DFT results

ordered BCl0.5Br2.5 (Pm), at 4 GPa
functional: r²SCAN+D3(BJ)
remark: without LO-TO splitting
highest Γ-point phonon frequency: 901 cm-1

PdO2 (palladium dioxide) (R-3m), on the lattice of NiO2
functional: LDA+U
remark: doubtful: it relaxed to a cell whose proportions differ from the given one's by over 8%; without LO-TO splitting
highest Γ-point phonon frequency: 662 cm-1

TiAgCo4 (F-43m)
functional: r²SCAN
remark: doubtful; without LO-TO splitting
highest Γ-point phonon frequency: 365 cm-1

MgLaCu2 (Fm-3m)
functional: HSE
remark: without LO-TO splitting
highest Γ-point phonon frequency: 194 cm-1

BiNbO4 (bismuth niobate) (Cmc2_1)
functional: r²SCAN
remark: without LO-TO splitting
highest Γ-point phonon frequency: 876 cm-1
experiment: BiNbO4 (Pnna): highest zone-centre phonon 894 cm⁻¹ (powder, Raman scattering at room temperature)

SnHgS2 (P3m1), +1% uniaxial strain along [11-20]
functional: GGA-PBEsol
remark: doubtful: it relaxed to a cell whose proportions differ from the given one's by over 8%; without LO-TO splitting
highest Γ-point phonon frequency: 340 cm-1

chalcopyrite copper indium sulfide (I-42d)
functional: r²SCAN
remark: without LO-TO splitting
highest Γ-point phonon frequency: 320 cm-1
experiment: highest zone-centre phonon 328 cm⁻¹ (infrared spectroscopy)

monoclinic wolframite scandium niobate, +3% biaxial strain in the (001) plane, other dimensions held
functional: GGA-PBEsol
remark: without LO-TO splitting
highest Γ-point phonon frequency: 759 cm-1

Li3AgCl4 (R3m)
functional: r²SCAN
remark: without LO-TO splitting
highest Γ-point phonon frequency: 419 cm-1

half-Heusler CuMgBi, at 3 GPa
functional: SG4
remark: without LO-TO splitting
highest Γ-point phonon frequency: 217 cm-1

ordered Sn1.5Si0.5C3 (R3m)
functional: PET-OMat-S (machine-learned potential)
remark: without LO-TO splitting
highest Γ-point phonon frequency: 1072 cm-1

Ruddlesden-Popper Sr3Fe2O6, +1.5% shear strain between [001] and [110]
functional: GGA-PBEsol
remark: not the ground state; without LO-TO splitting
highest Γ-point phonon frequency: 561 cm-1